Relaxed structures from a DFT study of Cu on Pb's site in PbSe (Fm-3m)

They can include metastable forms and reference structures, such as a clean host or a free molecule. Learned potentials proposed many of the starting structures, and made any amorphous part.

A periodic cell (CuPb26Se27, charge -1), relaxed in r2SCAN+rVV10:
54
Lattice="9.2109 0 -9.2109 0 9.2109 -9.2109 9.2109 9.2109 0" pbc="T T T"
Pb 12.33 12.292 -18.372
Cu 9.999 10.06 -17.631
Se 9.181 9.22 -15.545
Pb 6.227 9.232 -15.369
Se 12.239 12.295 -15.394
Se 15.29 15.336 -15.399
Pb 12.335 9.228 -15.298
Pb 9.265 12.294 -15.305
Pb 12.332 15.396 -15.302
Se 9.152 6.099 -12.367
Se 6.068 9.185 -12.348
Pb 9.236 9.199 -12.269
Se 12.236 9.202 -12.327
Se 9.164 12.263 -12.329
Se 15.302 12.255 -12.328
Se 12.232 15.335 -12.34
Pb 6.203 6.137 -12.221
Pb 12.322 6.169 -12.22
Pb 3.056 9.231 -12.197
Pb 15.466 9.221 -12.172
Pb 6.206 12.279 -12.219
Pb 12.342 12.286 -12.216
Pb 9.274 15.386 -12.19
Se 9.146 2.903 -9.275
Se 6.053 6.098 -9.266
Se 12.208 6.138 -9.259
Se 9.097 9.098 -9.326
Se 6.091 12.262 -9.255
Se 12.232 12.297 -9.264
Se 9.149 15.241 -9.273
Pb 9.249 6.114 -9.175
Pb 3.052 6.191 -9.154
Se 2.874 9.219 -9.236
Pb 6.155 9.198 -9.188
Pb 12.335 9.228 -9.162
Se 15.254 9.188 -9.243
Pb 9.269 12.311 -9.152
Pb 6.234 15.386 -9.152
Pb 6.209 3.019 -9.143
Se 6.074 3.063 -6.183
Se 3.019 6.128 -6.191
Se 9.159 6.139 -6.212
Pb 0.061 6.192 -6.163
Se 6.091 9.201 -6.181
Se 12.242 9.213 -6.177
Se 9.153 12.3 -6.19
Pb 3.116 3.073 -6.095
Pb 6.205 6.169 -6.102
Pb 9.262 9.23 -6.087
Pb 6.21 12.287 -6.082
Se 9.174 9.188 -3.163
Se 3.026 3.063 -3.133
Se 6.086 6.126 -3.123
Pb 0.071 3.02 -3.007

A periodic cell (CuPb26Se27, charge +1), relaxed in r2SCAN+rVV10:
54
Lattice="9.2109 0 -9.2109 0 9.2109 -9.2109 9.2109 9.2109 0" pbc="T T T"
Pb 12.292 12.286 -18.362
Se 9.189 9.191 -15.522
Pb 9.28 12.285 -15.353
Se 12.246 12.27 -15.391
Se 15.326 15.358 -15.422
Pb 12.321 9.223 -15.319
Pb 12.337 15.333 -15.308
Pb 9.164 9.23 -12.386
Se 9.158 6.148 -12.311
Se 6.073 9.2 -12.348
Se 12.227 9.204 -12.336
Se 9.16 12.277 -12.337
Se 15.294 12.258 -12.341
Se 12.216 15.359 -12.311
Pb 6.188 6.12 -12.245
Pb 6.194 12.298 -12.237
Pb 12.33 12.293 -12.228
Pb 9.261 15.417 -12.16
Pb 9.268 2.991 -12.101
Se 6.116 6.147 -9.272
Pb 6.044 9.23 -9.272
Se 15.202 9.209 -9.251
Se 9.077 9.269 -9.35
Se 6.091 12.274 -9.27
Se 9.205 2.293 -9.226
Pb 6.327 2.99 -9.162
Pb 3.116 6.142 -9.164
Se 12.215 6.153 -9.239
Pb 9.251 6.316 -9.176
Se 2.914 9.19 -9.247
Pb 12.319 9.227 -9.198
Pb 9.271 12.313 -9.157
Se 12.229 12.266 -9.244
Pb 6.267 15.413 -9.166
Se 9.206 15.973 -9.223
Cu 0.469 9.142 -8.756
Se 6.111 3.049 -6.212
Se 3.039 6.161 -6.175
Se 9.189 6.156 -6.21
Se 6.092 9.204 -6.197
Se 12.243 9.209 -6.182
Pb 15.378 9.208 -6.196
Se 9.185 12.269 -6.2
Pb 3.13 3.103 -6.091
Pb 0.052 6.143 -6.103
Pb 6.199 6.13 -6.113
Pb 9.229 9.229 -6.104
Pb 6.203 12.294 -6.101
Se 9.176 9.211 -3.226
Se 3.005 3.049 -3.107
Se 6.091 6.148 -3.126
Pb 6.174 9.216 -3.052
Pb 12.234 9.21 -3.052
Pb 3.107 6.128 -3.02

A periodic cell (CuPb26Se27, atomic moments summing to 0.7 μB), relaxed in r2SCAN+rVV10:
54
Lattice="9.2109 0 -9.2109 0 9.2109 -9.2109 9.2109 9.2109 0" pbc="T T T"
Pb 12.281 12.282 -18.363
Se 9.174 9.194 -15.51
Pb 6.186 9.218 -15.386
Pb 9.278 12.281 -15.36
Se 12.239 12.27 -15.4
Se 15.31 15.348 -15.425
Pb 12.335 9.219 -15.303
Pb 12.332 15.354 -15.306
Se 6.064 9.197 -12.362
Pb 9.208 9.231 -12.354
Se 9.149 12.271 -12.352
Se 15.286 12.259 -12.351
Se 9.148 6.131 -12.329
Se 12.22 9.2 -12.34
Se 12.211 15.347 -12.327
Pb 6.195 6.135 -12.231
Pb 12.326 6.145 -12.226
Pb 3.044 9.215 -12.248
Pb 6.199 12.293 -12.235
Pb 12.325 12.285 -12.224
Pb 9.269 15.432 -12.155
Pb 9.272 2.987 -12.116
Se 6.096 6.131 -9.279
Se 12.197 6.147 -9.256
Se 2.927 9.194 -9.254
Se 15.2 9.205 -9.261
Se 9.086 9.269 -9.342
Se 6.074 12.27 -9.277
Se 12.211 12.267 -9.256
Se 9.196 2.329 -9.234
Pb 6.314 2.987 -9.158
Pb 3.113 6.151 -9.155
Pb 9.249 6.302 -9.176
Pb 6.077 9.226 -9.223
Pb 12.329 9.226 -9.182
Pb 9.267 12.314 -9.166
Pb 6.276 15.434 -9.163
Se 9.197 15.978 -9.232
Cu 0.509 9.163 -8.72
Se 6.095 3.053 -6.216
Se 3.027 6.143 -6.19
Se 9.17 6.147 -6.231
Se 6.084 9.198 -6.202
Se 12.241 9.205 -6.188
Se 9.173 12.268 -6.218
Pb 3.128 3.087 -6.094
Pb 6.208 6.143 -6.107
Pb 0.069 6.152 -6.109
Pb 9.249 9.223 -6.1
Pb 6.209 12.283 -6.104
Se 9.164 9.204 -3.223
Se 3 3.054 -3.12
Se 6.08 6.139 -3.137
Pb 6.202 9.217 -3.016

A periodic cell (CuPb26Se27, atomic moments summing to 0.7 μB), relaxed in r2SCAN+rVV10 with forces of up to 0.12 eV/Å left:
54
Lattice="9.2109 0 -9.2109 0 9.2109 -9.2109 9.2109 9.2109 0" pbc="T T T"
Pb 12.205 12.219 -18.39
Cu 17.894 18.319 -17.9
Se 9.239 9.19 -15.452
Pb 6.173 9.219 -15.365
Se 12.28 12.287 -15.386
Se 15.363 15.348 -15.393
Pb 12.307 15.357 -15.33
Pb 9.206 9.248 -12.357
Pb 6.166 6.134 -12.269
Se 9.197 6.136 -12.268
Pb 12.301 6.15 -12.262
Se 6.136 9.199 -12.325
Se 12.289 9.206 -12.313
Pb 6.167 12.286 -12.266
Se 9.197 12.295 -12.313
Pb 12.303 12.279 -12.257
Se 15.348 12.274 -12.322
Se 12.264 15.347 -12.288
Pb 3.051 9.227 -12.244
Pb 9.232 2.982 -12.131
Se 15.436 9.198 -9.258
Se 9.297 9.321 -9.33
Se 9.167 2.294 -9.197
Pb 6.241 3.053 -9.203
Se 12.23 6.149 -9.226
Pb 3.068 6.218 -9.196
Se 6.146 6.154 -9.248
Pb 9.244 6.41 -9.213
Se 3.172 9.216 -9.232
Pb 6.09 9.248 -9.239
Pb 12.355 9.252 -9.182
Se 6.133 12.295 -9.249
Se 12.269 12.295 -9.231
Pb 9.242 12.377 -9.197
Pb 6.163 15.359 -9.201
Se 9.152 15.896 -9.183
Se 6.148 3.061 -6.183
Pb 9.249 3.066 -6.194
Se 3.079 6.145 -6.173
Se 9.219 6.141 -6.197
Pb 3.107 9.229 -6.152
Se 6.144 9.2 -6.166
Se 12.299 9.21 -6.16
Se 9.212 12.281 -6.178
Pb 3.101 3.086 -6.12
Pb 6.183 6.138 -6.136
Pb 0.037 6.152 -6.118
Pb 9.26 9.243 -6.104
Pb 6.179 12.282 -6.14
Se 9.21 9.212 -3.2
Se 3.051 3.072 -3.09
Se 6.14 6.133 -3.106
Pb 6.173 9.219 -3.102
Pb 9.227 6.221 -3.009

A periodic cell (CuPb63Se64, charge -1), relaxed in r2SCAN+rVV10:
128
Lattice="-12.2813 0 12.2813 0 12.2813 12.2813 -12.2813 12.2813 0" pbc="T T T"
Pb -6.095 6.141 0.047
Pb -2.993 3.005 0.057
Pb -9.235 9.245 0.055
Pb -12.227 9.246 3.048
Se -12.244 12.285 2.956
Pb -6.094 3.066 3.113
Se -3.036 3.068 3.115
Pb -9.173 6.145 3.11
Se -6.1 6.141 3.117
Se -9.17 9.207 3.113
Pb -15.272 12.29 3.054
Pb -9.159 12.281 3.127
Pb -12.238 15.362 3.126
Pb -9.173 3.064 6.19
Se -6.101 3.07 6.184
Pb -12.238 6.14 6.188
Se -9.168 6.14 6.184
Pb -6.091 6.146 6.193
Se -3.029 6.138 6.185
Pb -15.301 9.214 6.184
Se -12.242 9.208 6.164
Pb -9.173 9.218 6.186
Se -6.101 9.21 6.184
Pb -3.023 9.213 6.195
Pb -18.379 12.28 6.19
Se -15.315 12.278 6.167
Pb -12.226 12.29 6.175
Se -9.175 12.281 6.179
Pb -6.088 12.28 6.199
Pb -15.304 15.346 6.188
Se -12.241 15.348 6.183
Pb -9.166 15.35 6.194
Pb -12.238 18.432 6.198
Se -9.171 3.067 9.248
Pb -12.241 9.196 9.246
Se -9.173 9.205 9.249
Pb -15.32 12.272 9.249
Se -12.259 12.268 9.185
Se -6.107 12.278 9.243
Se -12.242 18.415 9.247
Pb -12.229 3.002 9.291
Pb -15.299 6.13 9.267
Se -12.241 6.121 9.256
Pb -9.173 6.136 9.263
Se -6.102 6.137 9.256
Pb -18.383 9.214 9.266
Se -15.316 9.205 9.251
Pb -6.091 9.213 9.262
Se -3.032 9.205 9.253
Pb -21.513 12.287 9.294
Se -18.402 12.279 9.254
Pb -9.168 12.281 9.265
Pb -2.978 12.275 9.308
Pb -18.379 15.346 9.263
Se -15.315 15.343 9.252
Pb -12.234 15.349 9.268
Se -9.171 15.349 9.252
Pb -6.094 15.347 9.27
Pb -15.304 18.423 9.262
Pb -9.168 18.423 9.27
Pb -12.238 21.534 9.31
Se -12.242 2.938 12.324
Se -15.31 6.123 12.326
Pb -12.226 6.13 12.338
Se -9.175 6.142 12.326
Se -12.254 9.145 12.312
Se -18.401 9.209 12.326
Pb -15.32 9.198 12.326
Pb -9.167 9.221 12.33
Se -6.103 9.202 12.325
Se -21.608 12.285 12.322
Pb -18.392 12.291 12.34
Se -15.381 12.269 12.309
Pb -12.24 12.281 12.328
Se -9.226 12.273 12.313
Pb -6.026 12.282 12.329
Se -3.072 12.271 12.318
Se -18.383 15.35 12.326
Se -12.251 15.306 12.315
Pb -9.173 15.349 12.327
Pb -21.439 15.363 12.327
Pb -15.298 15.35 12.333
Se -6.106 15.352 12.326
Pb -18.366 18.435 12.328
Se -15.318 18.417 12.325
Se -9.172 18.419 12.326
Pb -12.234 18.495 12.329
Se -12.249 21.446 12.315
Pb -15.254 21.537 12.329
Cu -23.73 13.096 13.115
Se -12.253 12.273 15.34
Pb -15.302 6.138 15.395
Se -12.239 6.142 15.39
Pb -18.378 9.219 15.394
Se -15.315 9.206 15.394
Pb -12.235 9.221 15.399
Se -9.17 9.211 15.395
Se -18.388 12.283 15.393
Pb -15.301 12.283 15.4
Pb -9.168 12.282 15.398
Se -6.109 12.282 15.394
Pb -12.238 15.349 15.392
Se -21.445 15.359 15.401
Pb -18.371 15.353 15.401
Se -15.313 15.35 15.396
Se -9.17 15.353 15.395
Pb -21.446 18.428 15.399
Se -18.379 18.424 15.399
Pb -15.295 18.425 15.398
Se -12.239 18.419 15.393
Pb -18.373 21.504 15.399
Se -15.314 21.49 15.393
Se -12.241 9.2 18.463
Se -15.326 12.278 18.463
Pb -12.239 12.279 18.541
Se -9.174 12.281 18.457
Pb -15.296 15.348 18.474
Se -12.241 15.35 18.459
Se -18.38 15.352 18.468
Se -21.449 18.422 18.467
Pb -18.37 18.428 18.476
Se -15.31 18.419 18.466
Pb -21.449 21.503 18.473
Se -18.382 21.492 18.466
Se -12.25 12.267 21.496
Se -15.315 15.342 21.534
Se -18.382 18.418 21.538
Se -21.457 21.487 21.532

A periodic cell (CuPb26Se27, charge -1), relaxed in r2SCAN+rVV10:
54
Lattice="9.2109 0 -9.2109 0 9.2109 -9.2109 9.2109 9.2109 0" pbc="T T T"
Pb 12.253 12.259 -18.371
Se 9.167 9.198 -15.476
Pb 6.213 9.215 -15.371
Pb 9.273 12.26 -15.391
Se 12.231 12.276 -15.404
Se 15.298 15.337 -15.426
Pb 12.332 15.369 -15.314
Se 6.069 9.201 -12.356
Se 12.238 9.202 -12.355
Se 9.148 12.272 -12.366
Se 9.146 6.127 -12.343
Pb 9.234 9.224 -12.343
Se 15.285 12.268 -12.349
Se 12.212 15.336 -12.341
Pb 6.197 6.157 -12.236
Pb 12.324 6.155 -12.216
Pb 3.061 9.216 -12.215
Pb 6.199 12.274 -12.234
Pb 12.321 12.28 -12.219
Pb 9.258 2.986 -12.098
Pb 9.264 15.439 -12.128
Se 6.085 6.128 -9.28
Se 12.184 6.14 -9.263
Se 2.958 9.199 -9.257
Se 15.202 9.205 -9.255
Se 9.094 9.264 -9.331
Se 6.063 12.272 -9.28
Se 12.195 12.277 -9.262
Se 9.184 2.353 -9.243
Pb 6.334 2.983 -9.173
Pb 3.088 6.175 -9.161
Pb 9.241 6.276 -9.192
Pb 6.083 9.226 -9.195
Pb 12.316 9.223 -9.173
Pb 9.251 12.341 -9.178
Pb 6.3 15.439 -9.166
Se 9.186 15.952 -9.239
Cu 0.562 9.157 -8.659
Se 6.087 3.061 -6.216
Se 3.02 6.13 -6.194
Se 9.166 6.141 -6.244
Se 6.075 9.2 -6.186
Se 12.236 9.202 -6.187
Se 9.168 12.276 -6.232
Pb 3.119 3.068 -6.104
Pb 0.061 6.17 -6.133
Pb 6.215 6.153 -6.105
Pb 3.118 9.219 -6.107
Pb 9.258 9.226 -6.113
Pb 6.214 12.281 -6.109
Se 9.172 9.205 -3.227
Se 3.001 3.062 -3.13
Se 6.08 6.132 -3.133
Pb 6.221 9.22 -3

A periodic cell (CuPb26Se27, charge -1), relaxed in r2SCAN+rVV10:
54
Lattice="9.2109 0 -9.2109 0 9.2109 -9.2109 9.2109 9.2109 0" pbc="T T T"
Pb 12.263 12.274 -18.363
Pb 6.215 9.224 -15.362
Pb 9.261 12.231 -15.407
Se 12.223 12.285 -15.382
Se 15.298 15.343 -15.397
Se 9.165 9.214 -15.309
Pb 12.272 9.225 -15.336
Pb 12.328 15.374 -15.309
Pb 9.217 9.227 -12.356
Se 9.156 6.131 -12.325
Se 6.082 9.204 -12.328
Se 12.246 9.205 -12.328
Se 9.155 12.285 -12.335
Se 15.291 12.28 -12.323
Se 12.225 15.347 -12.317
Pb 9.259 3.047 -12.16
Pb 6.199 6.157 -12.226
Pb 12.319 6.155 -12.211
Pb 3.08 9.223 -12.22
Pb 15.378 9.224 -12.215
Pb 6.198 12.285 -12.225
Pb 12.319 12.289 -12.212
Pb 9.261 15.388 -12.178
Se 9.193 2.413 -9.277
Se 6.088 6.125 -9.257
Se 6.075 12.279 -9.256
Se 9.193 15.959 -9.281
Pb 6.329 2.985 -9.168
Se 12.186 6.143 -9.243
Pb 3.075 6.173 -9.153
Pb 9.234 6.255 -9.173
Se 2.97 9.206 -9.232
Pb 6.085 9.227 -9.198
Se 9.095 9.247 -9.187
Pb 12.314 9.224 -9.158
Se 15.21 9.208 -9.236
Pb 9.243 12.303 -9.164
Se 12.19 12.276 -9.241
Pb 6.316 15.452 -9.166
Se 6.086 3.07 -6.186
Se 3.012 6.134 -6.173
Se 9.16 6.147 -6.21
Pb 0.051 6.222 -6.176
Se 6.071 9.206 -6.157
Se 12.242 9.209 -6.154
Se 9.162 12.285 -6.204
Pb 3.116 3.075 -6.096
Pb 6.2 6.168 -6.102
Pb 9.259 9.23 -6.101
Pb 6.2 12.279 -6.104
Se 3.012 3.064 -3.106
Se 6.082 6.131 -3.108
Se 9.15 9.203 -3.065
Cu 9.815 9.208 -0.673

A periodic cell (CuPb26Se27, net moment 1 μB), relaxed in HSE06:
54
Lattice="9.2109 0 -9.2109 0 9.2109 -9.2109 9.2109 9.2109 0" pbc="T T T"
Pb 12.303 12.268 -18.362
Pb 15.485 15.443 -18.369
Se 9.168 9.198 -15.512
Pb 6.186 9.216 -15.372
Se 12.234 12.277 -15.404
Se 15.31 15.342 -15.431
Pb 9.279 6.171 -15.309
Pb 9.28 12.268 -15.34
Pb 12.339 15.366 -15.302
Se 6.065 9.199 -12.36
Se 15.287 12.258 -12.35
Se 9.145 6.124 -12.321
Pb 9.197 9.228 -12.346
Se 12.216 9.201 -12.343
Se 9.146 12.273 -12.339
Se 12.207 15.342 -12.328
Pb 6.202 6.14 -12.229
Pb 12.331 6.155 -12.225
Pb 3.059 9.215 -12.246
Pb 6.203 12.291 -12.229
Pb 12.332 12.279 -12.223
Pb 9.274 15.443 -12.157
Se 6.106 6.125 -9.282
Se 12.191 6.138 -9.259
Se 2.914 9.197 -9.26
Se 15.193 9.208 -9.264
Se 9.084 9.262 -9.343
Se 6.089 12.272 -9.281
Se 12.2 12.274 -9.257
Se 9.202 2.357 -9.228
Pb 6.303 2.98 -9.153
Pb 3.122 6.17 -9.154
Pb 9.262 6.333 -9.166
Pb 6.085 9.226 -9.235
Pb 12.33 9.225 -9.178
Pb 9.277 12.264 -9.155
Se 9.199 15.955 -9.229
Cu 0.458 9.167 -8.762
Se 6.096 3.056 -6.222
Se 3.023 6.134 -6.193
Se 9.167 6.139 -6.238
Se 6.083 9.2 -6.208
Se 12.242 9.204 -6.185
Se 9.169 12.276 -6.228
Pb 3.133 3.076 -6.09
Pb 6.208 6.154 -6.1
Pb 3.126 9.219 -6.092
Pb 9.253 9.223 -6.097
Pb 6.208 12.278 -6.099
Se 9.162 9.208 -3.233
Se 2.994 3.057 -3.12
Se 6.078 6.136 -3.138
Pb 6.193 9.216 -3.029
Pb 0.066 2.981 -2.917

A periodic cell (CuPb26Se27, charge -1), relaxed in HSE06:
54
Lattice="9.2109 0 -9.2109 0 9.2109 -9.2109 9.2109 9.2109 0" pbc="T T T"
Pb 12.329 12.292 -18.369
Cu 9.971 10.018 -17.661
Se 9.185 9.223 -15.507
Pb 6.23 9.231 -15.362
Se 12.229 12.288 -15.402
Se 15.291 15.335 -15.405
Pb 12.34 9.226 -15.295
Pb 9.267 12.293 -15.306
Pb 12.334 15.392 -15.3
Se 9.153 6.103 -12.361
Se 6.069 9.19 -12.349
Se 12.234 9.199 -12.338
Se 9.155 12.268 -12.339
Se 15.297 12.255 -12.333
Se 12.224 15.335 -12.338
Pb 6.206 6.145 -12.219
Pb 12.325 6.17 -12.218
Pb 3.063 9.232 -12.194
Pb 9.234 9.202 -12.246
Pb 15.459 9.219 -12.179
Pb 6.206 12.281 -12.219
Pb 12.337 12.285 -12.213
Pb 9.273 15.383 -12.191
Se 9.152 2.932 -9.269
Se 6.058 6.104 -9.265
Se 12.205 6.127 -9.265
Se 9.107 9.11 -9.314
Se 6.081 12.266 -9.263
Se 12.224 12.296 -9.268
Se 9.148 15.214 -9.273
Pb 9.255 6.142 -9.169
Se 2.913 9.223 -9.233
Pb 6.178 9.202 -9.191
Pb 12.337 9.226 -9.161
Se 15.226 9.189 -9.242
Pb 9.269 12.322 -9.154
Pb 6.233 15.382 -9.152
Pb 6.22 3.027 -9.144
Pb 3.063 6.192 -9.149
Se 6.075 3.061 -6.185
Se 3.016 6.124 -6.193
Se 9.153 6.127 -6.214
Pb 0.066 6.192 -6.151
Se 6.079 9.199 -6.182
Se 12.237 9.211 -6.182
Se 9.15 12.297 -6.196
Pb 3.116 3.068 -6.096
Pb 6.208 6.17 -6.099
Pb 9.263 9.227 -6.086
Pb 6.212 12.286 -6.087
Se 9.176 9.188 -3.193
Se 3.023 3.062 -3.132
Se 6.085 6.128 -3.123
Pb 0.071 3.027 -2.995

A periodic cell (CuPb26Se27, net moment 1 μB), relaxed in HSE06:
54
Lattice="9.2109 0 -9.2109 0 9.2109 -9.2109 9.2109 9.2109 0" pbc="T T T"
Pb 12.336 12.294 -18.366
Pb 15.447 15.408 -18.371
Cu 9.938 9.974 -17.693
Se 9.178 9.219 -15.516
Pb 6.226 9.22 -15.365
Se 12.232 12.282 -15.399
Se 15.298 15.327 -15.402
Pb 9.268 12.292 -15.298
Pb 12.331 15.404 -15.303
Se 9.161 6.092 -12.36
Se 6.077 9.2 -12.341
Pb 9.227 9.196 -12.254
Se 12.244 9.212 -12.346
Se 9.159 12.271 -12.337
Se 15.301 12.264 -12.331
Se 12.228 15.328 -12.332
Pb 6.204 6.173 -12.221
Pb 12.327 6.191 -12.222
Pb 3.061 9.22 -12.197
Pb 6.201 12.276 -12.223
Pb 12.338 12.287 -12.218
Pb 9.264 15.408 -12.188
Se 9.157 2.921 -9.266
Se 6.061 6.093 -9.259
Se 12.214 6.109 -9.258
Se 9.114 9.117 -9.306
Se 6.085 12.271 -9.262
Se 12.225 12.286 -9.261
Se 9.157 15.213 -9.264
Pb 3.058 6.211 -9.155
Pb 9.251 6.157 -9.173
Se 2.906 9.222 -9.24
Pb 6.168 9.196 -9.198
Pb 12.331 9.215 -9.164
Se 15.241 9.199 -9.233
Pb 9.265 12.321 -9.157
Pb 6.216 3.023 -9.146
Se 6.084 3.067 -6.187
Se 3.02 6.11 -6.188
Se 9.161 6.106 -6.206
Pb 0.058 6.209 -6.155
Se 6.072 9.211 -6.174
Se 12.234 9.213 -6.184
Se 9.159 12.285 -6.195
Pb 3.121 3.076 -6.092
Pb 6.202 6.19 -6.097
Pb 3.126 9.213 -6.086
Pb 9.259 9.214 -6.091
Pb 6.205 12.287 -6.086
Se 9.188 9.198 -3.178
Se 3.022 3.069 -3.125
Se 6.088 6.114 -3.121
Pb 0.067 3.022 -2.996
Pb 6.24 9.207 -2.975

A periodic cell (CuPb26Se27, charge +1), relaxed in HSE06:
54
Lattice="9.2109 0 -9.2109 0 9.2109 -9.2109 9.2109 9.2109 0" pbc="T T T"
Pb 12.299 12.282 -18.364
Se 9.186 9.193 -15.489
Se 12.246 12.264 -15.392
Se 15.323 15.365 -15.425
Pb 12.312 9.223 -15.325
Pb 9.277 12.281 -15.342
Pb 12.338 15.331 -15.304
Se 6.066 9.198 -12.357
Pb 9.166 9.229 -12.371
Se 12.231 9.203 -12.351
Se 9.157 6.151 -12.319
Se 9.156 12.275 -12.336
Se 15.293 12.256 -12.345
Se 12.215 15.364 -12.314
Pb 6.198 6.12 -12.235
Pb 6.203 12.301 -12.229
Pb 12.335 12.296 -12.221
Pb 9.264 15.417 -12.152
Pb 9.271 2.993 -12.107
Se 6.107 6.15 -9.272
Pb 6.059 9.228 -9.271
Se 9.09 9.255 -9.341
Se 6.09 12.273 -9.272
Se 9.196 2.33 -9.235
Pb 6.323 2.992 -9.16
Pb 3.113 6.149 -9.165
Se 12.202 6.158 -9.24
Pb 9.254 6.333 -9.174
Se 2.948 9.191 -9.246
Pb 12.315 9.229 -9.2
Se 15.17 9.213 -9.244
Pb 9.274 12.263 -9.155
Se 12.216 12.262 -9.242
Pb 6.275 15.414 -9.166
Se 9.199 15.945 -9.228
Cu 0.464 9.146 -8.761
Se 6.105 3.045 -6.214
Se 3.036 6.167 -6.179
Se 9.188 6.159 -6.226
Se 6.073 9.203 -6.193
Se 12.24 9.21 -6.192
Pb 15.388 9.212 -6.188
Se 9.187 12.265 -6.214
Pb 3.132 3.106 -6.088
Pb 6.203 6.127 -6.106
Pb 0.054 6.15 -6.104
Pb 9.229 9.23 -6.109
Pb 6.21 12.295 -6.096
Se 9.181 9.214 -3.251
Se 3.003 3.047 -3.11
Se 6.085 6.149 -3.131
Pb 3.113 6.126 -3.017
Pb 6.177 9.216 -3.047
Pb 12.241 9.213 -3.045

A periodic cell (CuPb26Se27, net moment 1 μB), relaxed in DD-RSH-CAM:
54
Lattice="9.2109 0 -9.2109 0 9.2109 -9.2109 9.2109 9.2109 0" pbc="T T T"
Pb 12.309 12.26 -18.371
Pb 15.446 15.439 -18.375
Se 9.169 9.203 -15.531
Pb 6.194 9.215 -15.352
Se 12.231 12.282 -15.406
Se 15.311 15.339 -15.425
Pb 9.271 6.18 -15.314
Pb 9.273 12.261 -15.334
Pb 12.342 15.367 -15.301
Se 6.071 9.199 -12.355
Se 9.153 6.12 -12.311
Pb 9.219 9.222 -12.313
Se 12.225 9.2 -12.334
Se 9.153 12.268 -12.326
Se 15.297 12.262 -12.341
Se 12.214 15.339 -12.326
Pb 6.194 6.148 -12.238
Pb 12.331 6.158 -12.235
Pb 3.08 9.216 -12.238
Pb 6.194 12.285 -12.238
Pb 12.329 12.275 -12.236
Pb 9.267 15.441 -12.197
Se 6.116 6.121 -9.274
Se 12.194 6.139 -9.256
Se 2.892 9.202 -9.257
Se 15.264 9.204 -9.253
Se 9.122 9.257 -9.305
Se 6.102 12.267 -9.274
Se 12.198 12.266 -9.254
Se 9.186 2.439 -9.243
Pb 6.247 2.99 -9.163
Pb 3.117 6.179 -9.161
Pb 9.265 6.323 -9.166
Pb 6.117 9.221 -9.213
Pb 12.37 9.22 -9.165
Pb 9.276 12.232 -9.155
Se 9.184 15.938 -9.244
Cu 0.31 9.193 -8.907
Se 6.101 3.058 -6.214
Se 3.02 6.124 -6.196
Se 9.171 6.139 -6.234
Se 6.092 9.2 -6.2
Se 12.246 9.203 -6.179
Se 9.172 12.268 -6.229
Pb 3.132 3.071 -6.089
Pb 6.196 6.158 -6.1
Pb 3.13 9.217 -6.09
Pb 9.266 9.22 -6.062
Pb 6.194 12.276 -6.104
Se 9.173 9.205 -3.166
Se 3.002 3.059 -3.115
Se 6.086 6.131 -3.129
Pb 0.058 2.991 -2.974
Pb 6.199 9.213 -3.024

A periodic cell (CuPb26Se27, charge -1), relaxed in DD-RSH-CAM:
54
Lattice="9.2109 0 -9.2109 0 9.2109 -9.2109 9.2109 9.2109 0" pbc="T T T"
Pb 12.332 12.296 -18.371
Cu 9.898 9.935 -17.734
Se 9.18 9.213 -15.489
Pb 6.23 9.228 -15.359
Se 12.231 12.286 -15.399
Se 15.293 15.334 -15.399
Pb 12.339 9.227 -15.296
Pb 9.264 12.296 -15.303
Pb 12.33 15.38 -15.304
Se 9.159 6.105 -12.36
Se 6.075 9.191 -12.342
Pb 9.228 9.208 -12.258
Se 12.241 9.199 -12.335
Se 9.162 12.274 -12.338
Se 15.3 12.263 -12.33
Se 12.231 15.334 -12.337
Pb 6.202 6.145 -12.223
Pb 12.326 6.165 -12.224
Pb 3.066 9.228 -12.194
Pb 6.201 12.282 -12.224
Pb 12.333 12.283 -12.222
Pb 9.266 15.384 -12.188
Se 9.152 2.952 -9.269
Se 6.06 6.105 -9.26
Se 12.22 6.128 -9.261
Se 9.116 9.119 -9.305
Se 6.083 12.273 -9.257
Se 12.235 12.296 -9.267
Se 9.155 15.253 -9.266
Pb 6.221 3.033 -9.152
Pb 9.253 6.133 -9.171
Pb 3.061 6.193 -9.155
Se 2.931 9.213 -9.239
Pb 6.165 9.208 -9.196
Pb 12.334 9.23 -9.161
Se 15.263 9.194 -9.238
Pb 9.267 12.323 -9.156
Pb 6.237 15.384 -9.159
Se 6.076 3.063 -6.186
Se 3.018 6.123 -6.19
Se 9.158 6.127 -6.199
Pb 0.059 6.193 -6.152
Se 6.083 9.198 -6.176
Se 12.242 9.205 -6.175
Se 9.152 12.298 -6.186
Pb 3.114 3.069 -6.099
Pb 6.2 6.165 -6.098
Pb 9.263 9.231 -6.09
Pb 6.202 12.283 -6.091
Se 9.181 9.194 -3.156
Se 3.022 3.063 -3.132
Se 6.086 6.126 -3.122
Pb 0.062 3.033 -2.993
Pb 6.24 9.217 -2.975
